Calculated properties

According to PBEsol, LiAgIn2Te4 (space group I-4, no. 82) has a cell volume per atom of 32.7 Å3/atom.
According to MEAM (force field), NiCu (space group Pm-3m, no. 221) has a relative energy vs. the P-6m2 polymorph of 126.1 meV atom⁻¹.
According to MACE-MPA-0 (machine-learned potential), MnSnSe3 (space group R3) (remark: without LO-TO splitting) has a highest Γ-point phonon frequency of 192 1/cm.
According to SevenNet-0 (machine-learned potential), SnO (stannous oxide) (space group Cmc21, no. 36) (remark: doubtful: it includes the strain energy of another functional's geometry) has a ΔEf of -1.20 eV per atom. When SnO (P4/nmm) is measured, the formation enthalpy is -280.7 kJ/mol (298 K).
According to MACE-MPA-0 (machine-learned potential), FeRuP (space group Amm2, no. 38) has a compression modulus of 223 GPa.
According to PET-OMAD-S (machine-learned potential), MgGeN2 (magnesium germanium nitride) (space group R3m, no. 160) has a compression modulus of 137 GPa.
At the PBEsol level, In3BAs4 (space group Cm, no. 8) shows a calculated E_gap of 0.00 eV.
According to PBE+D3, demicheleite-(Cl) (bismuth sulfide chloride) (space group Pnma, no. 62) (at p = 1.5 GPa) has a cell volume per atom of 25.1 Å3/atom. In experiments on BiSCl (Pnma) at ambient pressure, the volume is 25.33 Å³/atom (diffraction).
According to PBE, SrZn2P2 (space group P-3m1, no. 164) ([11-20]–[0001] shear strain: +4.5%) has a mh* (harmonic average over directions) of 0.238 mₑ.
According to HSE03, ordered In0.4Al0.6As (space group R3m, no. 160) has a calculated minimum direct energy gap of 1.147 eV.
According to r2SCAN+rVV10, ordered AlSe0.75S0.25 (space group P3m1, no. 156) has a compression modulus of 29 GPa.
At the PBE level, spinel cadmium chromium sulfide ((001) in-plane biaxial strain of +1.5%) shows a lowest zone-centre optic mode frequency (negative when imaginary) of 88.03 1/cm.
According to PBEsol0, ScGa2AlO6 (space group R3, no. 146) ((0001) in-plane biaxial strain of -2%) has a calculated E_gap of 6.99 eV.
At the PBE level, fluorite-type cobalt disilicide (space group Fm-3m, no. 225) shows a ρ_calc of 4.970 g/cm³, an average nearest-neighbour interatomic distance of 2.320 angstrom, a lattice parameter a of 5.358 angstrom and an average Co-site bond length (8 nearest neighbors) of 2.320 angstrom. In experiments on it, the density is 4.94 g/cm³ (fluorite, pycnometry) and a = 5.36 Å (fluorite, 298 K).
At the r2SCAN level, ordered MgCl1.5Br0.5 (space group P-6m2, no. 187) shows an electron effective mass m* of 0.38 mₑ.
According to rev-vdW-DF2, MnSnCl6 (space group R3) (+1% biaxial strain in the (0001) plane) has an electron effective mass m* of 1.15 mₑ.
According to AM05, a sheet of Sb6STe8 (+1.6% biaxial strain in its plane) has a VBM depth below vacuum of 5.05 eV.
According to Tersoff (force field), ZnO (space group F-43m) (-1.5% uniaxial strain along [111]) has a cell volume per atom of 11.7 Å3/atom. Experimentally, unstrained ZnO (P63mc) has a volume of 11.90 Å³/atom (293 K, diffraction).
At the PBEsol+D3 level, ZnSiN2 (zinc silicon nitride) (space group R3m, no. 160) shows a calculated E_gap of 0.88 eV.
At the PET-OMat-S (machine-learned potential) level, GaAlSbBi (space group P3m1, no. 156) ((0001)-plane biaxial strain: +1.5%, cell clamped out of plane) shows an energy difference ΔE with respect to the unstrained lattice of 4.320 meV atom⁻¹ and a mean biaxial stress (tension positive) of 1.388 GPa.
According to PET-OMat-S (machine-learned potential), ordered In0.75Ga0.25Bi (space group P-43m, no. 215) has a cell volume per atom of 38.8 Å3/atom.
At the RPBE level, SrPbSn2O6 (space group I-42m, no. 121) shows an electron effective mass m* of 0.45 mₑ.
At the PBEsol level, NaCl (table salt) (uniaxial strain ∥ [111]: +1.5%) shows a lowest zone-centre optic mode frequency (negative when imaginary) of 167.4 1/cm, a mean electronic dielectric constant ε∞ of 2.565, an isotropically averaged refractive index n(λ → ∞) of 1.601 and a Δn (ne − no) of 0.003. Experimentally, unstrained NaCl (Fm-3m) has an electronic permittivity of 2.34. Experimentally, unstrained NaCl (rocksalt, Fm-3m) has a refractive index of 1.544 (white light).
According to PBEsol, a free-standing 2D crystal of ScGe2SbS5 (remark: doubtful) has a VBM depth below vacuum of 6.33 eV.
According to vdW-DF2, lithium calcium aluminum fluoride (LiCAF) (remark: doubtful: it includes the strain energy of another functional's geometry) has a ΔEf of -3.96 eV per atom.
According to rSCAN, Rb2ScAgBr6 (space group Fm-3m) (+4.5% biaxial strain in the (111) plane) has an electron effective mass m* of 0.55 mₑ.
At the rev-vdW-DF2 level, ordered ZrS1.5Se0.5 (space group P3m1, no. 156) shows a calculated minimum direct energy gap of 0.981 eV.
At the optB86b-vdW level, a free-standing 2D crystal of TiOCl (titanium(III) oxychloride) (in the VOCl lattice) shows an E_vac − EF of 5.34 eV.
According to LDA, ZrTiSi2 (space group Pmc21) (+2% uniaxial strain along [100]) has a maximum distance from Zr to its first-shell neighbors of 2.824 angstrom and a mean lateral strain ε_lat of -0.554 %.
At the PBE+D3(BJ) level, Pd3P2S8 (palladium thiophosphate) (space group P-3m1, no. 164) (uniaxial strain ∥ [1-100]: -3%) shows a mh* (harmonic average over directions) of 1.144 mₑ, an energy difference ΔE with respect to the unstrained lattice of 1.375 meV atom⁻¹ and a longitudinal stress in uniaxial tension (+) or compression (−) of -0.613 GPa.
According to rev-vdW-DF2, a free-standing 2D crystal of CdPbO2 (remark: doubtful) has a VBM depth below vacuum of 4.14 eV.
According to PBE, FePdB2 (space group Amm2) has a cell volume per atom of 9.3 Å3/atom.